Simulation summary

| formula | space group | case | theory | result | lab value |
|---|---|---|---|---|---|
| HfGeZrTiO8 | I-4, no. 82 | +1.6% equibiaxial strain in (001) | DFT (PBEsol) | mean electron effective mass 2.47 m_e | - |
| ZnGeSn2P4 | I-4, no. 82 | - | PET-MAD-S 1.6 (machine-learned potential) | lowest optical phonon at the zone centre (negative if imaginary) 50.00 cm⁻¹ | - |
| MgZn4O5 | Imm2 | +2.4% uniaxial strain along [010] | rigid-ion Morse (force field) | energy relative to the unstrained cell 1.829 meV/atom; uniaxial stress, positive in tension 1.998 GPa | - |
| VHfCN | P4/mmm, no. 123 | +2% biaxial strain in (001), no Poisson relaxation | DFT (PBE) | mean distance to the nearest neighbour 2.159 Å; shortest distance from C to its first shell of neighbours 2.159 Å; longest distance from C to its first shell of neighbours 2.277 Å | - |
| LaScAl2O6 | P4/mmm, no. 123 | - | r²SCAN+D3(BJ)-ATM | formation energy -3.4 eV/atom | - |
| BaAg2GeS4 | I-42m | +1% biaxial strain in the (001) plane | DFT (PBE) | hole mass (harmonic mean over directions) 0.539 m_e; energy relative to the unstrained cell 1.131 meV/atom; mean in-plane stress, positive in tension 0.740 GPa | - |
| TiVO3 | R3c, no. 161 | at the lattice parameters of TiAlO3 | DFT-LDA | density of states within about 0.2 eV of the Fermi level 0.495 states/eV per atom; spin polarisation near the Fermi level 58.05 %; largest spin moment on one atom 0.771 μB | - |
| Li2InAlS4 | I-4, no. 82 | - | PET-MAD-S 1.6 (machine-learned potential) | lowest optical phonon at the zone centre (negative if imaginary) 113.9 cm⁻¹ | - |
| AgScSSe | Cc, no. 9 | - | mBJ | calculated smallest direct gap 2.366 eV | - |
| wurtzite boron nitride | - | +1% strain applied along the [1-100] axis | DFT (PBEsol) | calculated smallest direct gap 8.130 eV | BN (hexagonal (h-BN), P63/mmc): smallest direct gap = 6.45 eV (film, doped, 300 K, photocurrent excitation spectroscopy) |
| SnCdO2 | P4/nmm | - | rev-vdW-DF2 | density 6.640 g/cm³; mean distance to the nearest neighbour 2.241 Å; lattice constant a 4.053 Å; lattice constant c 8.011 Å; mean distance from the Cd site to its 4 nearest neighbours 2.223 Å | - |
| Pb3SnTi2O9 | Cmmm, no. 65 | - | HSE06 hybrid DFT | calculated band gap 3.6 eV | - |